Computed values

Within GGA-PBEsol, a germanium dopant on a nickel site in Cu3Au-type Ni₃Sn (1 in 24) is found to have a density of states N(E) averaged over approximately EF ± 0.4 eV of 0.587 states/eV per atom.

A neutral tantalum-site vacancy in Mg₃TiTa₃N₈ in R3̄m (30-atom cell, from the pure elements) was studied in GGA-PBEsol, where its ΔEf equals 8.83 eV.

Within GGA-PBEsol, ordered Cs₂TlRhBr₀.₂₅Cl₅.₇₅ in P4mm is found to have a theoretical largest eigenvalue gap in the neighborhood of the Fermi level of 1.371 eV and a theoretical gap between the highest occupied and lowest unoccupied levels of 1.371 eV.

Within GGA-PBEsol, a sodium dopant on a scandium site in scheelite-type scandium orthovanadate in I4₁/a (1 in 4) is found to have a total spin moment per cell of 2 Bohr magnetons and a largest local magnetic moment (spin contribution) of 0.243 Bohr magnetons.

A neutral platinum-on-palladium antisite defect (site 2 of 2) in Ba₈Pt₂Pd₃ in C2/m (26-atom cell, from the pure elements) was studied in r2SCAN+SOC (remark: doubtful: it includes the strain energy of another functional's geometry), where its ΔEf equals -0.60 eV.

Within HSE, Fe substituting for Cd in rock-salt CdS in Fm-3m (1 in 27) is found to have a total spin moment per cell of 6 Bohr magnetons and a largest local magnetic moment (spin contribution) of 4.029 Bohr magnetons.

Within GGA-PBEsol, ordered Cd₀.₇₅Zn₀.₂₅S₀.₇₅Se₀.₂₅ in Cm is found to have a volume per atom of 24.1 Å³/atom.

Within GGA-PBEsol, a (0 0 1) slab of ZrPdGe in Pnma (11.5 Å film) is found to have a surface energy σ of 2.36 J m⁻².

Within HSE, a (1 1 0) slab of Ir₂Ni₅Ga in Fmmm (4.2 Å film) is found to have a theoretical band gap of 0.00 eV.

Within GGA-PBEsol, a neutral aluminum-on-gold antisite defect (13-fold site) in MgAu₈Al₂ in P1̄ (33-atom cell) is found to have a density of states N(E) averaged over approximately EF ± 0.4 eV of 0.233 states/eV per atom.

Within GGA-PBEsol, a (0 1 0) slab of Y₂PtSi in Amm2 (4.0 Å film) is found to have a valence band maximum below the vacuum level of 2.30 eV.

Within GGA-PBEsol, a (112̄0) slab of BaCa₂Mg₂In₂ in R3̄m (12.7 Å film) is found to have a density of states N(E) averaged over approximately EF ± 0.2 eV of 0.869 states/eV per atom.

A neutral tantalum-on-tungsten antisite defect in ordered TaW₀.₅Mo₀.₅C₂ in P3m1 (32-atom cell, from the pure elements) was studied in r2SCAN+D3(BJ)-ATM+SOC (remark: doubtful: it includes the strain energy of another functional's geometry), where its ΔEf equals -0.15 eV.

Within r²SCAN, Sr substituting for K in KPtF6 in R-3m (25% Sr) is found to have a density of states N(E) averaged over approximately EF ± 0.4 eV of 0.867 states/eV per atom.

Within GGA-PBEsol, a (101̄0) slab of Ca₃Au₂AgIn₃ in P6̄2m (6.8 Å film) is found to have an E_vac − EF of 3.10 eV.

SnAsSe₃ in P6₃mc was studied in LDA, where its density of states N(E) averaged over approximately EF ± 0.2 eV equals 0.516 states/eV per atom.

Within MS1, Ag4TaNb3O12 in Im-3m is found to have a theoretical band gap of 1.80 eV.

Within r2SCAN+D3(BJ), CuP₂BiSe₆ in R3̄ is found to have a volume per atom of 25.1 Å³/atom. Measurements on CuP2BiSe6 (P-31c) find a volume of 24.57 Å³/atom (293 K, diffraction).

An aluminum dopant on a germanium site (site 3 of 3) in Sr₂Pt₃AgGe₄ in C222 (1 in 12) was studied in HSE, where its energy of substitution equals -0.23 eV.

Within r²SCAN, SrCa3Rh2Ag2N2 in Fmmm is found to have a density of states N(E) averaged over approximately EF ± 0.4 eV of 0.367 states/eV per atom, a VRH shear modulus G of 40.09 GPa, a Hill-averaged Young's modulus of 102.6 GPa, a mixing enthalpy with respect to P4/mmm Ca₂RhAgN and P4/mmm Sr₂RhAgN of 12.51 meV atom⁻¹, a Poisson's ratio (Hill) of 0.280 and a longitudinal sound speed in the polycrystalline material of 4.888 km/s.

Within rev-vdW-DF2, a sheet of CoRe2O8 in P-3m1 (1 layer) is found to have an energy of cleavage of 0.37 J m⁻².

Within MACE-MPA-0 (machine-learned potential), a phosphorus dopant on a nitrogen site in ordered Sr₂NBr₀.₅I₀.₅ in R3̄m (1 in 8) is found to have an energy of substitution of -0.43 eV.

A neutral silicon-site vacancy (site 3 of 5) in ordered W₀.₈Mo₀.₂GeSi in Cm (30-atom cell, from the pure elements) was studied in MACE-MPA-0 (machine-learned potential), where its ΔEf equals 1.64 eV.

Within r²SCAN, Hf substituting for Ba (14-fold site) in Ba5Ga5Sn in P-6m2 (1 in 15) is found to have a density of states N(E) averaged over approximately EF ± 0.4 eV of 0.360 states/eV per atom.

A neutral H interstitial in Zr2VS4Te2 in Cm (27-atom cell, from the pure elements) was studied in r2SCAN+D3(BJ), where its ΔEf equals -0.28 eV.

Within SG4, a silicon dopant on an aluminum site (site 1 of 3) in Mg₅Al₉ in R3̄m (1 in 36) is found to have an energy of substitution of 0.05 eV.

SnZnTe2 in P63mc was studied in TM (remark: doubtful: the gap is so narrow that the bands may be inverted), where its hole conductivity effective mass (directional harmonic mean) equals 0.285 m_e.

A germanium dopant on a palladium site in VPd₃ in Pm3̄m (1 in 24) was studied in GGA-PBEsol (remark: doubtful), where its energy of substitution equals -0.19 eV.

Within r²SCAN, a carbon dopant on a nitrogen site in Ti₂RhN in R3̄m (1 in 7) is found to have a unit-cell edge length a of 2.947 Å, a c of 19.71 Å, an average distance from the dopant site to its 6 nearest neighbors of 2.091 Å and a ΔV_atom/V_atom of 0.375 %.

A neutral N-on-As antisite (site 2 of 2) in GaAl2N2As in P3m1 (48-atom cell, from the pure elements) was studied in SCAN (remark: doubtful: it includes the strain energy of another functional's geometry), where its ΔEf equals -1.89 eV.

A two-dimensional crystal of TaSn₃SSe₇ in Pm (2 layers) was studied in HSE06+D3(BJ), where its density of states N(E) averaged over approximately EF ± 0.2 eV equals 0.111 states/eV per atom.

A calcium dopant on an indium site (10-fold site) in tetragonal indium(II) telluride in I4/mcm (1 in 16) was studied in r²SCAN (remark: doubtful: the cell's symmetry or starting geometry may have kept it from a lower structure), where its energy of substitution equals -2.24 eV.